Ni<sub>5</sub>SiZn<sub>2</sub>(114) surface (I4/mmm, tetragonal)
functional: RPBE
adsorption energy of whole H2 in RPBE: -0.12 eV

Mg3NiO4 (Pm-3m), temperature: 600
functional: HSE06 hybrid DFT
remark: without scattering by spins
lattice thermal conductivity in its best direction at 600 K by the Boltzmann equation in HSE06: 16.69 W/(m K)
mean lattice thermal conductivity with one isotope of each element at 600 K by the Boltzmann equation in HSE06: 17.02 W/(m K)
lattice thermal conductivity along a at 600 K by the Boltzmann equation in HSE06: 16.69 W/(m K)
lattice thermal conductivity along b at 600 K by the Boltzmann equation in HSE06: 16.69 W/(m K)
lattice thermal conductivity along c at 600 K by the Boltzmann equation in HSE06: 16.69 W/(m K)

BaO<sub>7</sub>Te<sub>3</sub> (P2<sub>1</sub>/c, monoclinic)
functional: r2SCAN meta-GGA
formation energy: -1.56 eV per atom

BeP<sub>2</sub>Si (I-42d, tetragonal)
functional: full matrix elements in PBEsol, on HSE06's bands
electron mobility from full matrix elements: 560 cm²/(V s)

BaGdZn2Ge2 (P63/mmc)
functional: r2SCAN meta-GGA
largest atomic moment: 7.11 μB
magnetisation: 0.00 T
size of the spin polarisation at Fermi level: 0.00 %
lead of parallel spins over the best other order: -11 meV per magnetic atom

CaGe(BO3)2 (R-3)
functional: Boltzmann equation in the hybrid HSE06
share of the lattice thermal conductivity that is tunnelling between modes at 300 K by the Boltzmann equation in HSE06: 2.14 %
ratio of the best direction's lattice thermal conductivity to the worst's at 300 K by the Boltzmann equation in HSE06: 1.83
lattice thermal conductivity in its worst direction at 300 K by the Boltzmann equation in HSE06: 8.22 W/(m K)
mean width of the phonons, as a share of their frequency, at 300 K by the Boltzmann equation in HSE06: 1.10 %
mean lattice thermal conductivity in HSE06 at 300 K: 12.76 W/(m K)

Ag3VO4 (C2/c)
functional: HSE06 hybrid DFT
complexity factor of the holes in HSE06: 2.4
hole mass in HSE06, in the lightest direction: 0.69 mₑ
hole mass in HSE06, in the heaviest direction: 2.87 mₑ
least vertical distance from the holes' band to the next, near its edge, in HSE06: 0.47 eV
assured complexity factor of the holes in HSE06: 2.4
assured density-of-states mass of the holes in HSE06: 2.37 mₑ

CrO<sub>6</sub>PdSb (P4<sub>2</sub>nm, tetragonal)
functional: r2SCAN+U
largest atomic moment: 2.38 μB
magnetisation: 0.00 T
lead of parallel spins over the best other order: -5 meV per magnetic atom

Sc3TaRu4 (I4/mmm)
functional: r2SCAN meta-GGA
shear modulus: 88 GPa
Young's modulus: 226 GPa

FePd<sub>6</sub>Ta (P4/mmm, tetragonal)
functional: r2SCAN meta-GGA
net magnetic moment: 0.00 μB per atom

GaO<sub>3</sub>Sc(0001) surface (R-3, rhombohedral)
functional: r2SCAN meta-GGA
surface energy: 1.19 J/m²

Ga<sub>4</sub>Se<sub>7</sub>Sr (Pc, monoclinic)
functional: r2SCAN+rVV10
formation energy: -0.97 eV per atom

ScNiSn (P-62m)
functional: r2SCAN meta-GGA
shear modulus: 64 GPa
Young's modulus: 162 GPa

Zn4TeS3 (R3m), temperature: 300, grain: 20, mass of: Te, mass: 65.0
functional: Boltzmann equation in r2SCAN+rVV10, with Te's mass set to 65
share of the lattice thermal conductivity that is tunnelling between modes at 300 K by the Boltzmann equation in r2SCAN, with one element's mass changed: 2.00 %
share of the heat-carrying phonons' scattering that is by four-phonon collisions at 300 K by the Boltzmann equation in r2SCAN, with one element's mass changed: 17.0 %
free path beyond which half of the heat is carried at 300 K by the Boltzmann equation in r2SCAN, with one element's mass changed: 203.9 nm
lattice thermal conductivity along a at 300 K by the Boltzmann equation in r2SCAN, with one element's mass changed: 15.08 W/(m K)
lattice thermal conductivity along b at 300 K by the Boltzmann equation in r2SCAN, with one element's mass changed: 15.08 W/(m K)
lattice thermal conductivity along c at 300 K by the Boltzmann equation in r2SCAN, with one element's mass changed: 13.06 W/(m K)

KTlSiSe3 (C2/m)
functional: HSE06 hybrid DFT
calculated least direct gap: 2.74 eV

yttrium digermanate (P4<sub>1</sub>2<sub>1</sub>2, tetragonal)
functional: HSEsol
calculated least direct gap: 5.91 eV
density: 5.14 g/cm³
energy above competing phases: 24 meV/atom

Ag<sub>2</sub>HgS<sub>3</sub>SeSn (Cm, monoclinic)
functional: r2SCAN+rVV10
rise of the highest Raman-active line for 1% of linear compression: 14.5 cm⁻¹

NiSi<sub>3</sub>Tb<sub>2</sub>(20-21) surface (P6/mmm, hexagonal), NSP calculation
functional: r2SCAN meta-GGA
surface energy: 1.41 J/m²

Be<sub>3</sub>Pd<sub>2</sub>Rh (P-3m1, trigonal)
functional: r2SCAN, for the best-conducting or the mean polarisation
remark: above a zero of ε1 at 1.29 eV that is too damped to count
energy of the lowest plasmon for the best-conducting or the mean polarisation: 16.12 eV

Li<sub>3</sub>NbS<sub>4</sub> (P-43m, cubic)
functional: r2SCAN+rVV10
density: 1.87 g/cm³
energy above competing phases: 97 meV/atom
cohesive energy: 4.25 eV/atom
lab value: Li3NbS4 (rock salt): density 2.92 g/cm³ (powder, mechanochemically prepared, may contain amorphous phase, gas pycnometry)

Co<sub>8</sub>Hf<sub>2</sub>NbSc(10-17) surface (R3m, rhombohedral), NSP calculation
functional: GGA-PBEsol
surface energy: 2.73 J/m²

SbAs3Se6 (P21/m)
functional: Boltzmann equation in r2SCAN+rVV10
mean width of the phonons, as a share of their frequency, at 300 K by the Boltzmann equation in r2SCAN: 11.23 %

alpha-SnS (Pnma)
functional: HSE06 hybrid DFT
calculated least direct gap: 1.32 eV
lab value: smallest direct gap 1.3 eV (orthorhombic, bulk)

calcium metavanadate (C2/m, monoclinic)
functional: r2SCAN meta-GGA
highest vibration at Γ, without the longitudinal shift: 1001 cm⁻¹
strongest Raman line between 120 and 400 cm⁻¹: 162 cm⁻¹
scattering efficiency of the strongest Raman line between 120 and 400 cm⁻¹: 535.7 10⁻⁹ per cm and steradian
share of the strongest Raman line between 120 and 400 cm⁻¹ in the spectrum's area: 23 %
scattering efficiency of all the Raman lines between 120 and 400 cm⁻¹, longitudinal ones aside: 1259.8 10⁻⁹ per cm and steradian
lab value: highest zone-centre phonon 958 cm⁻¹ (powder, Raman spectroscopy)

Mg<sub>2</sub>O<sub>8</sub>RaSb<sub>2</sub> (R-3, rhombohedral)
functional: r2SCAN meta-GGA
density: 5.55 g/cm³
energy above competing phases: 152 meV/atom
cohesive energy: 4.69 eV/atom

FeOBr (Pmmn)
functional: r2SCAN+U
largest atomic moment: 3.86 μB
magnetisation: 0.00 T
lead of parallel spins over the best other order: -103 meV per magnetic atom

Cu<sub>2</sub>S<sub>4</sub>SnTl<sub>2</sub> (Ibam, orthorhombic)
functional: AMSET without the carriers' screening of phonons (r2SCAN's bands fitted to HSE06's, with spin-orbit coupling)
share of polar phonons in the pure crystal's scattering of electrons at 600 K: 99 %
ratio of the best axis's peak power factor with electrons at 600 K by AMSET to the worst axis's at that doping: 3.5
peak power factor with electrons at 600 K by AMSET along the best axis: 3.9 μW/(cm K²)
conductivity with 10¹⁹ electrons per cm³ at 600 K by AMSET: 18 S/cm
mobility with 10¹⁹ electrons per cm³ at 600 K by AMSET: 12 cm²/(V s)

Mn<sub>3</sub>PdS<sub>6</sub> (R-3, rhombohedral)
functional: Boltzmann equation in r2SCAN
remark: without scattering by electrons or spins; metallic, and in good metals electrons carry most of the heat; the lattice part leaves out scattering by electrons, so may be too high
ratio of the best direction's lattice thermal conductivity to the worst's at 300 K by the Boltzmann equation in r2SCAN: 1.70
lattice thermal conductivity in its worst direction at 300 K by the Boltzmann equation in r2SCAN: 2.02 W/(m K)
mean lattice thermal conductivity at 300 K by the Boltzmann equation in r2SCAN: 2.95 W/(m K)

HfMoNb<sub>2</sub> (F-43m, cubic)
functional: r2SCAN meta-GGA
net magnetic moment: 0.00 μB per atom

AgCuHgSnTe<sub>4</sub> (I-4, tetragonal)
functional: r2SCAN meta-GGA
net magnetic moment: 0.00 μB per atom

SrGe2 (Pnma)
functional: HSE06 hybrid DFT
calculated least direct gap: 0.99 eV

PtRhSr<sub>6</sub> (P-31c, trigonal)
functional: r2SCAN meta-GGA
resistivity at 300 K: 38.5 μΩ cm